First-principles data

1. Nb5In [P4/mmm], biaxial ε∥ = +1.2%, (001) plane: PET-OMat-S (machine-learned potential) volume 19.2 Å³ per atom
2. MgZrIrNi [F-43m]: DFT (PBEsol) volume 15.5 Å³ per atom
3. MgZn4O5 [I4/mmm], biaxial ε∥ = -0.75%, (100) plane: rigid-ion Morse (force field) volume 9.1 Å³ per atom
4. Ga3PAs2 [Pmm2]: N12 volume 21.6 Å³ per atom
5. HgP2 [P63/mmc], at 8 gigapascals: rVV10 volume 19.5 Å³ per atom
6. H6O2ICl [R3m], -1% biaxial strain in the (0001) plane: rVV10 volume 13.8 Å³ per atom
7. PS [C2/c]: r2SCAN+D3(BJ) volume 23.1 Å³ per atom; vs measured: volume 23.57 Å³/atom (diffraction)
8. PbLa2SnO6 [R3]: MACE-MPA-0 (machine-learned potential) volume 16.7 Å³ per atom
9. body-centered tetragonal indium, uniaxial [001] strain of +1%: BLYP volume 31.8 Å³ per atom; vs measured: unstrained In (I4/mmm): volume 25.49 Å³/atom (diffraction)
10. Ti6AgAl [P-6m2]: PET-OMat-S (machine-learned potential) volume 17.0 Å³ per atom
11. Sc2S [P4/nmm]: DFT (PBEsol) volume 20.0 Å³ per atom
12. CsNaCd2P2 [P-3m1]: PET-OMat-S (machine-learned potential) volume 28.3 Å³ per atom
13. ScCdPt2In2 [P-4m2]: r2SCAN+SOC volume 21.8 Å³ per atom
14. Ta2CuPdAl2 [C2/m]: HISS volume 14.9 Å³ per atom
15. HfIrCo4 [F-43m]: HSE06 hybrid DFT volume 13.2 Å³ per atom
16. zirconium triselenide [P21/m], uniaxial [010] strain of +1%: optPBE-vdW volume 25.3 Å³ per atom; vs measured: unstrained ZrSe3 (P21/m): volume 23.89 Å³/atom (diffraction)
17. In2Ga2AlP5 [R3m]: DFT-LDA volume 21.8 Å³ per atom
18. Hf2ZrSe6 [R-3]: r2SCAN+D3(BJ) volume 25.3 Å³ per atom
19. NaAgF6 [R-3]: DFT (PBEsol) (remark: doubtful: two programs disagree under PBEsol) volume 14.6 Å³ per atom
20. LiScPb2O6 [R3], -0.8% uniaxial strain along [11-20]: r2SCAN+rVV10 volume 12.4 Å³ per atom
21. CdPb3Se3Te [R3m]: HSE06 hybrid DFT volume 32.9 Å³ per atom
22. SrIrIn2 [Cmcm]: DFT (PBEsol) volume 23.5 Å³ per atom
23. V2AuCu [P4/mmm]: SG4 volume 13.6 Å³ per atom
24. InGaAl2N4 [R-3m], at 20 GPa: PET-OMAD-S (machine-learned potential) volume 8.9 Å³ per atom